Computed values

NbPt3 (P2_1/m, No. 11), at p = 5 GPa; r²SCAN; computed band gap: 0.0 eV
Mn6GaGe (P4/mmm, No. 123), (100) in-plane biaxial strain of -2%; HSEsol; computed band gap: 0.0 eV
Mg2AuAlTe4 (I-42m, No. 121); DD-r2SCANH; computed band gap: 2.3 eV
WSSe (P3m1, No. 156), (0001) in-plane biaxial strain of -0.75%; HSE06+D3; computed band gap: 1.3 eV; vs observed: WSSe (R3m): optical gap = 1.77 eV (film, 1 layer, 295 K, micro-photoluminescence peak)
MgCa (Pm-3m); HSE12+SOC; computed band gap: 0.0 eV
NbMo (R-3m, No. 166); r²SCAN; computed band gap: 0.0 eV
Ge7C (Pmm2, No. 25), (010) in-plane biaxial strain of +1%; GFN1-xTB (tight binding); computed band gap: 0.0 eV
TaPt2Se3Te3 (P3m1, No. 156), in the unit cell of VPt2Se3Te3; v2-sregTM; computed band gap: 0.0 eV
C18H12N2S2 (P-1, No. 2), at p = 2 GPa; HSE06+D3(BJ); computed band gap: 0.7 eV
Ta4Ru2NiAl9 (P4mm, No. 99); vdW-DF-C09; computed band gap: 0.0 eV
Pb2Mg2S3Se (R3m, No. 160); evGW@r2SCAN; computed band gap: 1.5 eV
Ni3Sn4 (C2/m, No. 12), under uniaxial strain of -3.6% in the [100] direction; GGA-PBEsol; computed band gap: 0.0 eV; vs observed: unstrained Ni3Sn4 (C2/m): band gap = 0 eV (metallic, no gap)
ZrNbCN (Pmma, No. 51), (001) in-plane biaxial strain of +1%; LDA; computed band gap: 0.0 eV
Mg2Ti2Ir2InAl (P-4m2, No. 115), (001) in-plane biaxial strain of -1%; GW (G0W0@PBEsol); computed band gap: 1.0 eV
NaFeO2 (P2/c, No. 13); HSE06; computed band gap: 3.0 eV
VRh (Cmmm, No. 65), (001) in-plane biaxial strain of -3%; rSCAN; computed band gap: 0.0 eV